How well do first-principles methods describe Rb2NiO2 (I4/mmm)?

Lattice constant c
- calculated, GGA-PBE: 13.16 Å
- calculated, HSE: 13.2 Å
- calculated, GGA-PBEsol: 12.96 Å
- expt.: 13.146 Å (diffraction structure determination)

Lattice constant a
- calculated, GGA-PBE: 4.247 Å
- calculated, GGA-PBEsol: 4.13 Å
- calculated, HSE: 4.19 Å
- expt.: 4.166 Å (diffraction structure determination)

Volume
- calculated, BEEF-vdW: 24.47 Å³/atom
- calculated, SevenNet-0+D3(BJ) (machine-learned potential): 22.48 Å³/atom
- calculated, r²SCANh: 22.5 Å³/atom
- calculated, r²SCAN+U+rVV10: 22.01 Å³/atom
- calculated, GGA-PBE: 23.74 Å³/atom
- calculated, MACE-MPA-0 (machine-learned potential): 23.75 Å³/atom
- calculated, r²SCAN50: 22.28 Å³/atom
- calculated, r²SCAN+U: 22.59 Å³/atom
- calculated, PET-OMat-S (machine-learned potential): 23.5 Å³/atom
- calculated, GGA-PBEsol: 22.08 Å³/atom
- calculated, r²SCAN+rVV10: 21.97 Å³/atom
- calculated, r²SCAN: 22.58 Å³/atom
- calculated, HSE: 23.18 Å³/atom
- expt.: 22.82 Å³/atom (diffraction)